At the PBE0 level, Ba3ZnSb2O9 in P63/mmc shows a formation energy per atom of -2.2 eV/atom.
At the optB88-vdW level, KOH in P21/c shows a cell volume per atom of 14 Å³/atom. In experiments on it, the volume is 14.04 Å³/atom (diffraction).
At the RPBE level, Ni<sub>2</sub>MnGa in Fm-3m shows a cell volume per atom of 13 Å³/atom.
At the PBEsol, harmonic, on the crystal relaxed again in that level, bismuthinite (Bi<sub>2</sub>S<sub>3</sub>) in Pnma (remark: without LO-TO splitting) shows a highest optical phonon frequency at Γ of 289 cm^-1.
According to MACE-MPA-0 (a learned potential that was trained on PBE), at its own relaxed structure and not DFT's, NbN in Fm-3m has a formation energy per atom of -0.9 eV/atom. Experimentally, NbN (phase not stated) has a formation enthalpy of -56.2 kcal/mol (298 K).
At the vdW-DF3-opt2 level, δ3-MoN shows a polycrystalline shear modulus G of 220 GPa, an isotropic Young's modulus of 546 GPa, a Poisson's ratio (polycrystalline average) of 0.241, an elastic modulus C<sub>11</sub> of 559 GPa, an elastic modulus C<sub>12</sub> of 200 GPa and an elastic modulus C<sub>13</sub> of 233 GPa. Experimentally, MoN (P63mc) has a shear modulus of 190 GPa (ultrasonic sound velocities).
At the revPBE level, K<sub>2</sub>ZnSn<sub>2</sub>Se<sub>6</sub> in P4/ncc (remark: it relaxed far from the starting structure) shows a formation energy per atom of -0.7 eV/atom.
At the GLLB-SC level, Ag<sub>2</sub>GeS<sub>3</sub> in Cmc2<sub>1</sub> (on the r2SCAN structure) shows a theoretical min. direct gap of 1.65 eV. Experimentally, it has a smallest direct gap of 2.13 eV (powder, UV-vis diffuse reflectance).
According to DFT-PBEsol, B1 CaO has an ε<sub>∞</sub> of 3.86. In experiments on CaO (Fm-3m), the electronic permittivity is 3.3 (rock-salt).
At the r2SCAN+U level, KFeO<sub>2</sub> in Pbca shows a site-resolved spin magnetic moment of Fe of 3.68 μ_B. Measurements on it find an ordered moment of 3.91 μB (for Fe).
At the RPA level, wurtzite MgTe in P63mc (on the r2SCAN+rVV10 structure) shows a formation energy per atom of -1.1 eV/atom. When it is measured, the formation enthalpy is -1.085 eV/atom (wurtzite, 298 K).
At the r2SCAN+D3 level, PbO-type FeTe (remark: D3 may have made this false) shows a formation energy per atom of -0.1 eV/atom.